First-principles data

monoclinic Sb$_2$O$_3$F$_4$ (C2/c, No. 15)
functional: r2SCAN meta-GGA
bulk modulus: 36 GPa

tetragonal ZrV$_4$As$_2$ (P4$_2$/mnm, No. 136)
functional: DFT (PBEsol)
bulk modulus: 180 GPa

NaMnGe (P4/nmm)
functional: r2SCAN meta-GGA
bulk modulus: 34 GPa

cubic CuFeO$_2$ (I2$_1$3, No. 199)
functional: r²SCAN+U
bulk modulus: 30 GPa
lab value: CuFeO2 (R-3m): bulk modulus = 148 GPa (powder, high-pressure X-ray diffraction)

orthorhombic BaMn$_2$Te$_2$S (Pmmn, No. 59)
functional: r²SCAN+rVV10
bulk modulus: 32 GPa

tetragonal Y$_2$CdS$_4$ (I$\bar{4}$m2, No. 119)
functional: r²SCAN+rVV10
bulk modulus: 82 GPa

MgMnNi2 (Fm-3m)
functional: r2SCAN meta-GGA
bulk modulus: 127 GPa

Nb3Mn3ZnSi2 (P-62m)
functional: r2SCAN meta-GGA
bulk modulus: 149 GPa

orthorhombic HfCrAs (Pnma, No. 62)
functional: DFT (PBEsol)
bulk modulus: 162 GPa

rhombohedral Sc$_2$Te$_3$ (R$\bar{3}$c, No. 167)
functional: r2SCAN meta-GGA
bulk modulus: 52 GPa

monoclinic CsFeO$_2$ (C2/c, No. 15)
functional: r²SCAN+U
bulk modulus: 28 GPa

Cu2FeSc4AlO10 (P-6m2)
functional: r²SCAN+U
bulk modulus: 177 GPa

tetragonal Ca$_4$Nd$_4$Cu$_3$Al$_2$O$_{16}$ (I4/mmm, No. 139)
functional: r2SCAN meta-GGA
bulk modulus: 159 GPa

trigonal Bi$_2$SbSe$_3$ (P$\bar{3}$m1, No. 164)
functional: r²SCAN+D4
bulk modulus: 32 GPa

CsTl2Fe3O6 (P321)
functional: r²SCAN+rVV10
bulk modulus: 66 GPa

orthorhombic Ti$_3$Mn$_5$Al (Ama2, No. 40)
functional: r2SCAN meta-GGA
bulk modulus: 64 GPa

monoclinic AgMg$_2$Ga$_2$NOF$_{12}$ (Cm, No. 8)
functional: r2SCAN meta-GGA
bulk modulus: 58 GPa

hexagonal Ti$_6$Sn$_5$ (P6$_3$/mmc, No. 194)
functional: r2SCAN meta-GGA
bulk modulus: 111 GPa

tetragonal rutile VO$_2$
functional: r²SCAN+U
bulk modulus: 230 GPa
lab value: VO2 (monoclinic M1, P21/c): bulk modulus = 194 GPa (single crystal, 300 K, single-crystal XRD equation of state)

trigonal Co$_3$RhBi$_4$ (P$\bar{3}$m1, No. 164)
functional: r²SCAN+rVV10
bulk modulus: 93 GPa

tetragonal Mn$_2$NiGe (I$\bar{4}$m2, No. 119)
functional: r2SCAN meta-GGA
bulk modulus: 119 GPa

orthorhombic KTcO(AsO$_4$) (Pna2$_1$, No. 33)
functional: r2SCAN meta-GGA
bulk modulus: 77 GPa

hexagonal Ti$_4$MoC$_2$N$_3$ (P6$_3$/mmc, No. 194)
functional: r2SCAN meta-GGA
bulk modulus: 304 GPa

Fe2Ni (I4/mmm)
functional: r2SCAN meta-GGA
bulk modulus: 181 GPa
lab value: Fe2Ni (alloy, Fm-3m): bulk modulus = 101.6 GPa (298 K, adiabatic)

rhombohedral InSbTe$_3$ (R3m, No. 160)
functional: r²SCAN+rVV10
bulk modulus: 30 GPa

RhB (I41md)
functional: r2SCAN meta-GGA
bulk modulus: 294 GPa

cubic VPd$_4$Cu$_3$ (Im$\bar{3}$m, No. 229)
functional: r2SCAN meta-GGA
bulk modulus: 171 GPa

Co2Mo5N8 (P2/c)
functional: r2SCAN meta-GGA
bulk modulus: 271 GPa

monoclinic Zr$_3$Nb$_4$N$_8$ (Cm, No. 8)
functional: r2SCAN meta-GGA
bulk modulus: 263 GPa

hexagonal RaAgSb (P6$_3$/mmc, No. 194)
functional: r²SCAN+rVV10
bulk modulus: 44 GPa

monoclinic Ti$_3$O$_5$ (Cc, No. 9)
functional: r²SCAN+U
bulk modulus: 192 GPa

Li2CuVO4 (I-42m)
functional: r²SCAN+U
bulk modulus: 87 GPa